When NbFe2P2 (#62) is calculated with r²SCAN, the density is 7.25 g/cm³, the energy above competing phases is 146 meV/atom, the cohesive energy is 5.01 eV/atom and the states at Fermi level is 0.32 per eV per atom.
Experimentally, CrPO4 (Imma) has a volume of 11.74 Å³/atom (diffraction). We ran r²SCAN+U on beta-chromium phosphate and found that its volume is 10.3 Å³/atom.
When Au3In3P4 (#160) is calculated with r²SCAN+rVV10, the volume is 22.7 Å³/atom.
We ran r²SCAN+rVV10 on Cs3CdCl5 (#140) and found that its density is 3.69 g/cm³, its energy above competing phases is 28 meV/atom and its cohesive energy is 3.19 eV/atom.
When Ba2LaBiO6 (#12) is calculated with r²SCAN, the formation energy is -2.60 eV/atom.
When KCuZn2S3 (#131) (element: K) is calculated with PBEsol, harmonic, the lowest optical phonon at Γ (negative if imaginary) by PBEsol is 35 cm⁻¹, the highest phonon at Γ without the LO shift by PBEsol is 395 cm⁻¹, the lowest phonon among the waves that double the cell (negative if imaginary) by PBEsol is 10 cm⁻¹, the most imaginary phonon (negative, or 0 if there is none) by PBEsol is 0 cm⁻¹, the top of the phonon spectrum by PBEsol is 395 cm⁻¹ and the mean phonon frequency by PBEsol is 170 cm⁻¹.
When KZnGe (#194) is calculated with r²SCAN, the formation energy is -0.08 eV/atom.
We ran r²SCAN+rVV10 on CuBeI3 (C2221) and found that its volume is 29.6 Å³/atom.
When NiMn2Cl6 (#162) is calculated with GGA-PBE, the volume is 25.8 Å³/atom.
We ran HSE on ZnAl2TiN4 (R3m) and found that its volume is 10.5 Å³/atom.
We ran r²SCAN on LuMn4P2 (#136) and found that its net magnetic moment is 0.00 μB/atom.
When CoSbSe2S (Pnma) is calculated with HSE, the calculated band gap is 0.94 eV.
We ran GGA-PBE on Mn7O12 (#2) and found that its largest atomic moment is 3.53 μB, its magnetisation is 0.00 T, its size of the spin polarisation at Fermi level is 0.0 % and its lead of parallel spins over the best other order is -98 meV per magnetic atom.
We ran GGA-PBE on BaZnSbAs (#129) and found that its net magnetic moment is 0.00 μB/atom.
Experimentally, Cs2LiLaBr6 (elpasolite, Fm-3m) has a density of 4.2 g/cm³ (single crystal, Ce-doped). We ran r²SCAN+rVV10 on elpasolite Cs2LiLaBr6 (Fm-3m) and found that its density is 4.22 g/cm³, its energy above competing phases is 14 meV/atom and its cohesive energy is 3.74 eV/atom.
We ran GGA-PBEsol on ThIr2Si2 (#139) and found that its density is 13.27 g/cm³ and its states at Fermi level is 0.37 per eV per atom.
We ran an optimally tuned hybrid with spin-orbit coupling on Cs2PtP2 (#63) and found that its calculated band gap is 1.59 eV.
We ran r²SCAN+rVV10 on HfCS (#164) and found that its density is 7.18 g/cm³, its cohesive energy is 6.57 eV/atom and its states at Fermi level is 0.625 per eV per atom.
We ran r²SCAN on Lu2In (#194) and found that its shear modulus is 36 GPa and its Young's modulus is 91 GPa.
When CeCdF6 (P42/m) is calculated with HSE, the calculated least direct gap is 4.49 eV.
We ran r²SCAN on NaScBr4 (#13) and found that its density is 3.58 g/cm³ and its cohesive energy is 3.62 eV/atom.
When Cs2UOCl4 (#123) is calculated with r²SCAN, the calculated band gap is 0.77 eV.
We ran r²SCAN+rVV10 on TlCuZrS3 (Cmcm) and found that its density is 5.96 g/cm³, its energy above competing phases is -34 meV/atom and its cohesive energy is 4.80 eV/atom.
When Y(OH)F2 (#33) is calculated with GGA-PBE, the formation energy is -3.10 eV/atom.
When BaSi3 (#139) (ISPIN = 1) is calculated with r²SCAN, the formation energy is -0.18 eV/atom.
We ran GGA-PBE on Sc2Mo3Zn (#194) and found that its formation energy is -0.06 eV/atom.
When CuCdVO4 (Cmcm) is calculated with r²SCAN, the density is 5.53 g/cm³, the energy above competing phases is 26 meV/atom and the cohesive energy is 4.79 eV/atom.
We ran r²SCAN+rVV10 on Cu2TcBr6 (#148) and found that its volume is 25.1 Å³/atom.
When Sr3Cu2O4 (#38) is calculated with r²SCAN, the formation energy is -2.02 eV/atom.
When FeSbOF5 (Imma) is calculated with r²SCAN+U, the net magnetic moment is 0.00 μB/atom.
When Cs2InAsCl6 (#225) (gap: own, wavelength: 589, thickness: 500) is calculated with r²SCAN+rVV10 with independent particles and r²SCAN+rVV10's gap, where absorption reaches 1 per μm, the photon energy at which absorption reaches 1 per μm is 0.36 eV.
When CsNaS (P4/nmm) is calculated with r²SCAN, the density is 3.41 g/cm³ and the energy above competing phases is -44 meV/atom.